Calculated properties

Calculations on neutral antisite Pd on the In sublattice in RhPdIn2 (No. 123) (relative to the pure elements, supercell of 32 atoms) with HSE06 (remark: doubtful: it includes the strain energy of another functional's geometry) yield an E_f of 0.21 eV. Calculations on neutral interstitial Li in RbAgPtF6 (No. 149) (relative to the pure elements, supercell of 27 atoms) with PBEsol yield an E_f of -1.99 eV. Calculations on Li on the Sn site in scrutinyite-type tin dioxide (1/16 substitution) with HSE06 yield a calculated largest spacing between adjacent energy levels near the Fermi level of 1.883 eV, a calculated energy separation between the highest filled and lowest empty states of 1.883 eV, a M_tot per cell of 3 μ_B and a largest local magnetic moment (spin contribution) of 0.836 μ_B. When SnO2 (Pbcn) is measured, the band gap is 3.74 eV (film, optical transmission). With r²SCAN, we obtain for Si on the Al site in LaAg3Al2 (No. 191) (1/12 substitution) a substitution energy of 0.49 eV. Calculations on TbNi2P2 (No. 139) with SevenNet-0 (machine-learned potential) yield a ΔEf of -1.03 eV/atom. With HSE06+D3(BJ), we obtain for a 2D form of Hf3Ti2S4Se6 (No. 8) (2L) a calculated minimum vertical band gap of 0.855 eV. With HSE12, we obtain for the (101) surface of Sc5Ru4Au (No. 123) (9.4 Å thick film) an electron work function of 3.33 eV. Calculations on Cl on the C site in rhombohedral nickel carbide (12.5% Cl substitution) with PBEsol yield a DOS near EF (about ±0.4 eV) of 0.636 states/eV per atom. Calculations on the (11-20) surface of InGa4PSb4 (No. 160) (4.3 Å thick film) with HSE06 (remark: doubtful: it includes the strain energy of another functional's geometry) yield a surface energy of 0.36 J/m2. Calculations on the (110) surface of LaScZn2 (No. 123) (9.7 Å thick film) with PBEsol yield a surface energy of 1.10 J/m2. With r²SCAN, we obtain for Pd substituting for Co in Be4CoAl (F-43m) (1 in 8) a M_tot per cell of 1 μ_B and a largest local magnetic moment (spin contribution) of 0.165 μ_B. With HSE06, we obtain for the (10-10) surface of MgFe2 (No. 194) (8.3 Å thick film) a net magnetization of 1.83 Bohr magnetons per atom. With PBEsol+DMFT, we obtain for Al substituting for In (site 1 of 2) in MnPt12In3 (P4/mmm) (1 in 6) a maximum PM-phase persistent d-shell moment of 3.907 μ_B and a largest unscreened (instantaneous) d-shell local moment of 4.016 μ_B. With LAK, we obtain for a neutral Si vacancy in GeSiO4 (No. 113) (24-atom host supercell) a M_tot per cell of 3.998 μ_B and a largest local magnetic moment (spin contribution) of 0.591 μ_B. With PBEsol, we obtain for AlGa4P2As3 (No. 8) a cell volume per atom of 21.7 Å³/atom. With PBEsol, we obtain for the (010) surface of TlCuTiTe3 (P21/m) (3.9 Å film) an electron affinity of 4.50 eV. With r²SCAN+SOC, we obtain for the (11-20) surface of Nb2CN (No. 156) (4.6 Å thick film) a DOS near EF (about ±0.2 eV) of 0.473 states/eV per atom. Calculations on the (010) surface of NbPtAu (Cmcm) (14.9 Å film) with r²SCAN yield a surface energy of 2.55 J/m2. With PBEsol, we obtain for the (10-10) surface of Au2Ag7 (P-62m) (13.7 Å film) a surface energy of 1.03 J/m2. Calculations on RbAu3Si (R3m) with LDA (remark: doubtful: it includes the strain energy of another functional's geometry) yield a ΔEf of -0.22 eV/atom. Calculations on Sr on the Ta site in 2H-tantalum diselenide (1/8 substitution) with rVV10 (remark: doubtful: the cells may differ in a second way, such as a distortion that only some of them made, so their differences needn't come from the stated change) yield a DOS near EF (about ±0.4 eV) of 0.638 states/eV per atom. Calculations on neutral interstitial N in ScPd5In2 (No. 139) (32-atom host supercell) with HSE06 yield a DOS near EF (about ±0.4 eV) of 0.263 states/eV per atom. With r²SCAN, we obtain for AlB2-type chromium diboride a DOS near EF (about ±0.4 eV) of 0.396 states/eV per atom, a spin polarisation near the Fermi level of 63.10 % and a largest local magnetic moment (spin contribution) of 2.060 μ_B. When it is measured, the ordered moment is 0.5 μB (hexagonal C32 (AlB2-type), single crystal, for Cr, neutron scattering). With HSE06, we obtain for the (11-20) surface of Sr2AuN (No. 160) (7.6 Å thick film) a surface energy of 0.64 J/m2. With r²SCAN, we obtain for Zn on the In site in InSnSb (No. 156) (1/9 substitution) a cell parameter a of 4.312 angstrom, a lattice parameter c of 5.445 angstrom, a mean dopant–neighbour distance over the 6 closest atoms of 3.105 angstrom and a lattice volume change on a per-atom basis of -1.505 %. With r²SCAN+rVV10, we obtain for Al on the As site (site 2 of 3) in La2Co3CuAs4 (No. 115) (12.5% Al substitution) a DOS near EF (about ±0.4 eV) of 0.488 states/eV per atom, a spin polarisation near the Fermi level of -7.40 %, a M_tot per cell of 2.718 μ_B and a largest local magnetic moment (spin contribution) of 1.677 μ_B. Calculations on a neutral Cu vacancy (site 1 of 2) in CaMg6Cu6 (C2/m) (26-atom cell, from the pure elements) with r²SCAN+D3(BJ) (remark: doubtful: it includes the strain energy of another functional's geometry) yield an E_f of 1.15 eV. With r²SCAN, we obtain for the (101) surface of V8Pt (I4/mmm) (11.4 Å film) a DOS near EF (about ±0.2 eV) of 1.038 states/eV per atom. With vdW-DF-cx, we obtain for HfZrSe2Te2 (Pm) a DOS near EF (about ±0.4 eV) of 0.206 states/eV per atom. With MACE-MPA-0 (machine-learned potential), we obtain for a neutral Ga vacancy in V2CoGa (No. 123) (relative to the pure elements, supercell of 32 atoms) an E_f of 2.90 eV. With EAM (force field), we obtain for Co4PtNi4 (No. 139) an elastic stiffness c44 of 104.3 GPa, a Poisson's ratio (Hill) of 0.337, a polycrystalline longitudinal elastic wave velocity vl of 5.029 km s⁻¹, a shear sound speed (polycrystalline) of 2.497 km s⁻¹ and a Debye temperature (elastic) of 372.3 K. With HSEsol, we obtain for Zr3S3Se2Te (No. 8) a calculated band gap of 0.47 eV.